Calculated properties

With DFT (PBEsol), we obtain for hexagonal Li3P [P63/mmc] a lattice constant a of 4.230 Å and a density of 1.469 g/cm³. In experiments on it, a = 4.254 Å (293 K, powder X-ray diffraction) and the density is 1.43 g/cm³ (hexagonal).
Calculations on CaF$_2$ [Fm-3m] with DFT (PBEsol) yield a lattice constant a of 5.427 Å, a density of 3.245 g/cm³ and a mean distance to the nearest neighbour of 2.350 Å. Measurements on it find a = 5.463 Å (fluorite type) and a density of 3.13 g/cm³ (fluorite).